Calculated properties

- monoclinic Lu4La2O9 [C2/m, monoclinic]: DFT-PBE V/N 14 Å³ per atom
- orthorhombic AlNi2Mn3 [Cmmm, orthorhombic]: DFT-r2SCAN V/N 13 Å³ per atom
- trigonal GaBP2O8 [P3221, trigonal]: DFT-r2SCAN V/N 11 Å³ per atom
- orthorhombic CrLaSe2Cl [Cmcm, orthorhombic]: DFT-r2SCAN V/N 24 Å³ per atom
- monoclinic LiOH·H2O [Cm, monoclinic]: r²SCAN+rVV10 V/N 7 Å³ per atom [expt.: LiH3O2 (C2/m): volume 7.59 Å³/atom (diffraction)]
- LiAlV4O6 [P-31m]: r²SCAN+U V/N 9 Å³ per atom
- monoclinic AuTlRb2S2 [C2/c, monoclinic]: DFT-PBEsol V/N 32 Å³ per atom
- tetragonal Bi2LuO4I [P4/mmm, tetragonal]: r²SCAN+rVV10 V/N 18 Å³ per atom [expt.: volume 17.89 Å³/atom (diffraction)]
- hexagonal Cu4Hf3Ge2 [P-62m, hexagonal]: DFT-r2SCAN V/N 15 Å³ per atom
- monoclinic ordered Sr0.5Ca1.5N3 [Cm, monoclinic]: DFT-r2SCAN V/N 16 Å³ per atom
- Zn2Sc2(CN2)5 [C2/m]: r²SCAN+D4 V/N 12 Å³ per atom
- tetragonal SnInRuMg [P42nm, tetragonal], spin-paired calculation: DFT-r2SCAN V/N 22 Å³ per atom
- cubic HfRu2Si [Fm-3m, cubic]: DFT-PBE V/N 15 Å³ per atom
- cubic SnIrNb [F-43m, cubic]: DFT-r2SCAN V/N 20 Å³ per atom
- triclinic Cu2GeSe3 [P1, triclinic]: DFT-PBEsol V/N 21 Å³ per atom [expt.: Cu2GeSe3 (Cc): volume 21.48 Å³/atom (293 K, diffraction)]
- orthorhombic FeWB [Pnma, orthorhombic], spin-paired calculation: DFT-r2SCAN V/N 10 Å³ per atom
- hexagonal NiCeAs [P63/mmc, hexagonal]: DFT-r2SCAN V/N 20 Å³ per atom
- cubic MgCaO2 [Fd-3m, cubic]: r²SCAN+U V/N 11 Å³ per atom
- rhombohedral Au2Sb3 [R-3m, rhombohedral]: r²SCAN+rVV10 V/N 24 Å³ per atom
- Cr6CSb2N [Fm-3m], no spin: DFT-PBE V/N 12 Å³ per atom
- CsMgNbO4 [F-43m]: r²SCAN+rVV10 V/N 23 Å³ per atom
- tetragonal Be2SrP2 [I4/mmm, tetragonal]: r²SCAN+rVV10 V/N 17 Å³ per atom
- hexagonal BeTaSi [P63/mmc, hexagonal]: DFT-r2SCAN V/N 13 Å³ per atom
- Sr3CrO5 [Pmmn]: r²SCAN+U V/N 14 Å³ per atom
- cubic PtTi6Ge [F4132, cubic]: DFT-r2SCAN V/N 16 Å³ per atom
- triclinic FePO4 [P1, triclinic]: DFT-r2SCAN V/N 18 Å³ per atom [expt.: FePO4 (P3121): volume 13.62 Å³/atom (173 K, diffraction)]
- cubic AuCa [Pm-3m, cubic]: DFT-PBE V/N 24 Å³ per atom
- monoclinic AgLiBr4 [C2/c, monoclinic]: rev-vdW-DF2 V/N 26 Å³ per atom
- BaSmCuSe3 [Cmcm]: DFT-PBE V/N 27 Å³ per atom
- tetragonal SnMgN2 [P41212, tetragonal]: DFT-r2SCAN V/N 15 Å³ per atom
- Bi2AlS4Br [C2/m]: HSE06+D3 V/N 22 Å³ per atom
- monoclinic AlSbTe [Pm, monoclinic]: r²SCANh V/N 36 Å³ per atom